compound, symmetry, case, theory, remark, result, experiment
Cu2MgSnS4, I-4, (213) surface, r2SCAN+rVV10, may be polar, surface energy 0.72 J/m2, -
Cu2CdSiTe2Se2, Fmm2, -, perturbation theory (r2SCAN), -, "electronic permittivity, as AMSET was given it 9.8", -
Mo4BeC2, Cmcm, -, r²SCAN, -, shear modulus 138 GPa; Young's modulus 354 GPa, -
BaCaTi2O6, Amm2, -, r²SCAN, -, density 4.82 g/cm³; energy above competing phases 31 meV/atom; cohesive energy 6.45 eV/atom, -
W2B(101) surface, I4/mcm, -, r²SCAN, -, surface energy 3.50 J/m2, -
YMoO3, Pnma, -, Boltzmann equation in r2SCAN+U, -, "share of the lattice thermal conductivity that is tunnelling between modes at 300 K by the Boltzmann equation in r2SCAN+U 30.15 %; mean width of the phonons, as a share of their frequency, at 300 K by the Boltzmann equation in r2SCAN+U 6.55 %", -
CdZn7O8, P3m1, -, HSE, -, lattice thermal conductivity along a at 300 K by the Boltzmann equation in HSE06 18.95 W/(m K); lattice thermal conductivity along b at 300 K by the Boltzmann equation in HSE06 18.95 W/(m K); lattice thermal conductivity along c at 300 K by the Boltzmann equation in HSE06 20.08 W/(m K); free path beyond which half of the heat is carried at 300 K by the Boltzmann equation in HSE06 136.0 nm; mean lattice thermal conductivity with one isotope of each element at 300 K by the Boltzmann equation in HSE06 20.63 W/(m K); share of the heat-carrying phonons' scattering that is by four-phonon collisions at 300 K by the Boltzmann equation in HSE06 9.0 %, -
Nb2O5, Cmmm, -, r²SCAN, -, density 4.56 g/cm³; energy above competing phases 29 meV/atom; cohesive energy 6.73 eV/atom, "Nb2O5 (monoclinic): density = 4.6 g/cm³; Nb2O5 (phase not stated): cohesive energy = 6.85 eV per atom (atomization enthalpy at 298 K, from measured heats, thermochemical cycle)"
spinel ZnMn2O4, -, start: r²SCAN, DFT (r2SCAN), -, band gap of the r2SCAN run from which G0W0 starts 1.22 eV, -
Fe7Ni5, P4/mmm, -, r²SCAN, -, mean ε2 of the transitions between bands from 800 to 2500 nm 15.5; mean absorption of a small sphere in water from 700 to 1350 nm 5.6 μm² per μm³; mean absorption of a small sphere in water from 400 to 700 nm 13.8 μm² per μm³, -
Y2W2C3, C2/m, -, r²SCAN, -, bulk modulus 178 GPa, -
monoclinic Gd2MoO6, -, -, HSE, -, computed band gap 3.46 eV, "band gap = 3.28 eV (powder, absorption edge from reflection spectrum)"